formula; space group; system; functional; remark; theoretical smallest direct gap [eV]; expt.
orthorhombic LaScO3; -; under uniaxial strain of +1.5% in the [100] direction; DFT (PBE); -; 4.156; unstrained LaScO3 (Pnma): band gap = 6.0 eV (onset of optical conductivity)
MgZnSSe; P3m1; -; HSE06@PBE; -; 2.836; -
Mo2Se3Te; P3m1; under uniaxial strain of +0.75% in the [0001] direction; GW (G₀W₀@PBE); -; 1.461; Mo2Se3Te (alloy, P63/mmc): optical gap = 1.42 eV (1 layer, photoluminescence peak)
wurtzite ZnSe; -; uniaxial strain ∥ [0001]: +1%, transverse dimensions constant; HSE06@PBE; -; 2.347; unstrained ZnSe (wurtzite, P63mc): band gap = 2.83 eV (300 K, direct)
Sr2MgWO6; I4/m; at 10 GPa; LAK; -; 3.687; Sr2MgWO6 (I4/m) at ambient pressure: optical gap = 3.6 eV (onset of absorption, approximate)
SiGe7; Amm2; -; DFT-LDA; -; 0.172; -
BaTiO2S; Pm; -; DFT (PBE); -; 1.765; -
WMoO6; P4cc; -1.6% biaxial strain parallel to (001); DFT-LDA; -; 0.850; -
HfGeSi4N8; Pm; +2.25% uniaxial strain along [010], other dimensions held; DFT (PBEsol); -; 2.832; -
rhombohedral AgBiSe2; -; under uniaxial strain of -1.5% in the [0001] direction; DFT (PBE); doubtful: the gap is so narrow that the bands may be crossed or inverted; 0.825; -
InGaO3; R3c; -3% biaxial strain in the (0001) plane; HSE06@PBE; -; 3.565; unstrained InGaO3 (β-Ga2O3 type, C2/m): band gap = 3.3 eV (approximate)
In2AlGaO6; R3; +2.4% biaxial strain in the (0001) plane; DFT-LDA; -; 1.608; -
ScIn2GaO6; R3; -; GW (G₀W₀@PBE); -; 4.032; -
WMoSeTe3; P3m1; at p = 1 GPa; HSE06@PBE; -; 1.316; -
orthorhombic GeS; Pnma; -; HSE06@PBE; -; 1.811; smallest direct gap = 1.6 eV (single crystal, room-temperature absorption)
Ba4Hf3ZrS12; P-1; under uniaxial strain of -1% in the [001] direction; HSE06@PBE; -; 2.163; -
KSbO2; R-3m; -; LAK; -; 1.824; -
GaN; P6_3/mmc; -; rev-vdW-DF2; -; 1.631; GaN (wurtzite, P63mc): band gap = 3.4 eV (at Γ)
WSSe; -; freestanding sheet; HSE06 hybrid DFT; -; 2.457; -
Re2Mo2S5Se3; -; freestanding sheet; rSCAN; -; 0.494; -
HfTiO4; I-4m2; +1.5% biaxial strain parallel to (001); PBE0; -; 4.565; -
FePS3; C2/m; -; DFT (PBE); not the ground state; 0.284; -
AlBN2; P3m1; at 2 GPa; DFT (PBE); -; 5.092; -
La2O3; Ia-3; on the lattice of Gd2O3; PBE0; -; 5.819; La2O3 (C-form, Ia-3): optical gap = 5.6 eV (film, onset of strong absorption, UV absorption edge)
ZrTiO4; Cmmm; uniaxial strain ∥ [001]: +1.5%, transverse dimensions constant; HSE06 hybrid DFT; -; 3.719; unstrained ZrTiO4 (alloy, Pbcn): band gap = 3.65 eV (diffuse reflectance at room temperature)
MgPbCl2Br2; Cm; on the lattice of MgCdCl2Br2; HSE06@PBE; -; 4.308; -
GaInAl2N4; P4/mmm; -; DFT (PBEsol); -; 2.316; -
wurtzite CdTe; P6_3mc; -; HSE03; -; 1.412; CdTe (P63mc): band gap = 1.47 eV (film, UV-Vis absorption)
InGaAlN3; Imm2; -; DFT (PBE); -; 1.056; -
Rb2FBr; P4/mbm; -; PBE+D3(BJ); -; 3.588; -
MgSnO2; P4mm; fixed CdSnO2 cell; PBE0@PBE; -; 3.205; -
Ba2ZrTiO6; P4/mmm; -; optB88-vdW; -; 2.303; -